Si(100)-(2×1), with one H on each dimer atom, etch step (*Si)2(*SiH)SiF + HF(g) → (*Si)(*SiH)SiF2 + *SiH (HF breaking the Si-Si back bond; doped with As; As in place of a subsurface Si, two bonds from the site), 1.18 nm² cell by HSE06-D3(BJ)//r²SCAN+rVV10 (remark: not checked against measurements; a state is metallic, and so sensitive to the k-mesh; its electronic state is in doubt) → adsorption energy before reaction (negative if bound) -0.33 eV, reaction energy (from the separated reactants to the product, at the best site found) -0.60 eV
SiCl2OC(CH3)(CHC(CH3)(O)) adsorbed at the IrSi(011) facet terminated by silicon atoms (cell edges ordered b < a < c) by rev-vdW-DF2 (remark: some starts fell apart, so it may be short-lived) → shortest bond from adsorbate O to surface Si 1.70 Å, shortest bond from adsorbate C to surface Si 2.01 Å, shortest bond from adsorbate Si to surface Ir 2.29 Å, shortest bond from adsorbate Si to surface Si 2.90 Å, shortest bond from adsorbate Cl to surface Si 2.29 Å, longest C-C bond length within the adsorbate 1.52 Å
solid Ru(C5F5)(C5H5) (C5F5 has SMILES Fc1c(F)c(F)[c-](F)c1F), molecular solid, P21/m, 2 f.u. per primitive cell, assumed isostructural with the iron analogue by rev-vdW-DF2 (remark: this method missed its lab check on differences between like compounds; this functional's sublimation energies depend on the pseudopotentials) → static sublimation energy (no vibrations) 84.1 kJ/mol, sublimation enthalpy at 298 K 78.4 kJ/mol, energy to separate the crystal into unrelaxed molecules 84.6 kJ/mol, energy change of a free molecule on relaxing from its shape in the crystal -0.5 kJ/mol
NH2 adsorbed on Al-terminated θ-CuAl2(001), cell cross-section 1.46 nm^2 by r²SCAN+rVV10//rev-vdW-DF2 (remark: not checked against measurements) → mean formation energy per adsorbate (0.7 per nm², against NH3(g) and H2(g)) -1.50 eV, mean formation energy per adsorbate (2.7 per nm², against NH3(g) and H2(g)) -1.33 eV, mean formation energy per adsorbate (5.5 per nm², against NH3(g) and H2(g)) -1.18 eV
amorphous InGaZnO_x (In/Ga/Zn molar ratio 1/3/2), Zn atom (bonded to 4 O; to 5 O without the defect; 2.28 Å from the defect) at an O vacancy (charge 0; the missing O was bonded to 1 In, 1 Ga and 2 Zn; nearest metals Ga at 1.5 Å, Zn at 1.5 Å, Zn at 2.3 Å, In at 2.7 Å and Ga at 3.4 Å) by LAK on r²SCAN geometries (remark: such values missed their lab check; a learned potential made the glass) → quadrupole coupling C_Q of ⁶⁷Zn 27.9 MHz
underdense amorphous InGaZnO4 of density 5.24 g/cm³, In atom (neighbours O at 2.10, 2.14, 2.16, 2.18 and 2.18 Å; nearest metal Ga at 3.36 Å; 3.1 Å from the defect) at interstitial H (charge 0; as H on metal; nearest metals In at 2.3 Å, Ga at 3.1 Å, In at 3.1 Å, Zn at 3.2 Å and In at 3.2 Å) by HSE06 on r²SCAN geometries (remark: a learned potential made the glass; this form is never the stable one in HSE06) → net s spin on the atom (in its PAW sphere) -0.001 electrons, net p spin on the atom (in its PAW sphere) -0.001 electrons, net d spin on the atom (in its PAW sphere) 0.000 electrons
amorphous In-Ga oxide (In:Ga = 1:2), O atom (bonded to 2 In and 1 Ga; 3.54 Å from the defect) at interstitial H (charge -1; as a hydroxyl; nearest metals In at 2.4 Å, In at 2.7 Å, In at 2.7 Å, In at 2.8 Å and In at 3.0 Å) by LAK on r²SCAN geometries (remark: such values missed their lab check; a learned potential made the glass; it may ionize in a larger cell; metals trap two of the electrons, and in HSE06 such forms are almost never as stable as charge +1; includes a lasting rearrangement of the glass) → quadrupole coupling C_Q of ¹⁷O -5.28 MHz
gas-phase EI fragmentation ScCl3(PH3) + e⁻ → [ScCl2(PH3)]⁺ + Cl + 2e⁻ by r²SCAN-D4//ωB97X-D3(BJ) (remark: not checked against measurements) → thermochemical threshold energy at 0 K 11.50 eV
bare Al(111), surface Al atom (bonded to 6 Al, and to N of the adsorbate; 0.7 Å above the adsorbate-free surface's top heavy atom) beside intact adsorbed SiMe3(NMe2), coverage 0.91 per nm² by r²SCAN+rVV10 → shortest bond length Al-Al 2.87 Å, longest bond length Al-Al 2.92 Å, bond length Al-N (to the adsorbate) 2.22 Å
α-cristobalite SiO2(101) with 4.9 single silanols per nm², etch step (*O)3SiF + CH3F(g) → (*O)2SiF2 + *OCH3 (CH3F breaking the Si-O back bond), 1.63 nm² cell by r²SCAN+rVV10 → zero-point correction to the activation barrier (from the adsorbed state) -0.06 eV, zero-point correction to the transition-state energy (relative to the separated reactants) -0.02 eV, zero-point correction to the adsorption energy before reaction 0.04 eV, zero-point correction to the reaction energy (from the separated reactants to the product) 0.07 eV
gaseous BeCl2 in the saturated vapor over solid BeCl2, chain structure, space group Ibam, 2 formula units per primitive cell by PBE0-D4//rev-vdW-DF2 (remark: the same calculation in rev-vdW-DF2 missed its lab check on differences between like compounds; melting and decomposition are ignored) → mole fraction (at the temperature where the vapor pressure is 1 Torr) 0.61
bare Ru(0001) versus β-Si3N4(0001) with 6.0 OH and 6.0 NH per nm², initial uptake of bis(ethylcyclopentadienyl)ruthenium after the inhibitor butanal (100 Pa; a full layer wherever it stays), precursor at 10 Pa by transition-state theory on rev-vdW-DF2//r²SCAN+rVV10 (no better than guessing on published processes) (remark: this method missed its lab check on sticking probabilities; first steps on ideal surfaces, not a film's selectivity; the slab has a lower form; this approach missed its lab check on selectivity; uptake on Ru(0001) is rough) → log10 of the uptake rate on Ru(0001) over that on hydroxylated Si3N4 (150 °C) 7.8, log10 of the uptake rate on Ru(0001) over that on hydroxylated Si3N4 (250 °C) 5.0, log10 of the uptake rate on Ru(0001) over that on hydroxylated Si3N4 (350 °C) 3.2
(000-1) surface of 4H-SiC with H adsorbed on the remaining sites, reaction H(g) + NH2* → NH* + H2(g) (abstraction by a radical) at a surface C atom, H on an adjacent C atom, 0.98 nm² surface cell by r²SCAN+rVV10 → change in the cell's outward dipole (after the step, with any gaseous product gone, from the surface before the step) -0.18 e Å
non-crystalline Si3N4 with 4.3 surface NH2 and 4.3 surface NH per square nanometer, reaction [C2H2N3]* + Mo(CO)6 → [C2H2N3]Mo(CO)5* + CO at a full inhibitor layer of 1,2,4-triazole (bound by triazole + NH2* → C2H2N3* + NH3; 3.4 per nm²), less one molecule per cell,, 10 Pa gas pressure, 1.16 nm² cell by transition-state theory on ωB97M-V//r²SCAN+rVV10 (remark: not checked against measurements; its edge-sharing tetrahedra may be unusually reactive; one patch of a glass that a learned potential made; the slab has a lower form; with estimated vibrations) → Arrhenius activation energy of the reaction from the adsorbed state (250 °C) 1.26 eV, log10 of the rate constant of the reaction from the adsorbed state in s⁻¹ (250 °C) 0.8, log10 of the reverse rate constant in s⁻¹ (250 °C) 4.1, Arrhenius activation energy of desorption of the gaseous product (250 °C) 0.21 eV, log10 of the rate constant of desorption of the gaseous product in s⁻¹ (250 °C) 12.4, log10 of the reaction probability per collision (250 °C) -9.1
YPd2Si2 (I4/mmm) by GGA-PBEsol → lattice constant a 4.0952 Å, lattice constant c 9.9142 Å; vs experiment: a = 4.128, c = 9.857 Å (powder, X-ray diffraction)
CH3C(C)CH adsorbed on the Ir(111) surface by rev-vdW-DF2 → net Bader charge on the adsorbate -0.45 e, work function change on adsorption (one adsorbate per 1.03 nm²) -0.79 eV, highest harmonic wavenumber of the adsorbate 3032 cm-1